Simulation summary

[r2SCAN] tetragonal LiAgAl₂Se₄ (#82), in the unit cell of LiAgGa₂Se₄: compression modulus = 47 GPa
[SevenNet-l3i5 (machine-learned potential)] rhombohedral ordered Cd₀.₂₅Hg₀.₇₅Se (#160): cell volume per atom = 30.7 Å³/atom
[PET-OMat-S (machine-learned potential)] ZrTaCr2C4 (R-3m): polycrystalline shear modulus in the Voigt-Reuss-Hill approximation = 132.6 GPa, VRH-averaged elastic modulus E = 327.8 GPa, C11 = 378.6 GPa, C12 = 132.6 GPa, C13 = 119.6 GPa, C33 = 363.4 GPa
[r2SCAN] KTaO3 (Pm-3m): cell volume per atom = 12.8 Å³/atom; vs expt.: volume = 12.69 Å³/atom (298 K, diffraction)
[r²SCAN+D3(BJ)] triclinic CH₈N₄O₄Se (#2): crystallographic density Dx = 2.257 g/cm³, nearest-neighbor distance averaged over all atoms = 1.218 Å, a-axis length = 6.223 Å, lattice parameter b = 7.295 Å, lattice parameter c = 7.822 Å, ⟨dNN⟩ (Se site, 4-fold coordination) = 1.650 Å
[HSE06+D3] monoclinic LiTlO (#12): minimum distance from Tl to any other atom = 2.469 Å
[HSE06+D3(BJ)] triclinic C₄H₁₂F₄O₂Se₂Sn₂ (#2), at 2 GPa: calculated Eg^dir = 4.881 eV
[r2SCAN] orthorhombic YGa₃N₄ (#25): compression modulus = 162 GPa
[WC] rock-salt lanthanum nitride, at 6 GPa: calculated bandgap energy = 0.00 eV
[r²SCAN+D3(BJ)] trigonal Sr₃Ga₃Ge₂TaO₁₄ (#150): cell volume per atom = 13.4 Å³/atom
[SevenNet-0 (machine-learned potential)] orthorhombic Cu₃In₂Sn (#38): cell volume per atom = 18.6 Å³/atom
[rev-vdW-DF2] WOBr4 (I4), -2.25% biaxial strain in the (001) plane, other dimensions held: calculated Eg^dir = 0.916 eV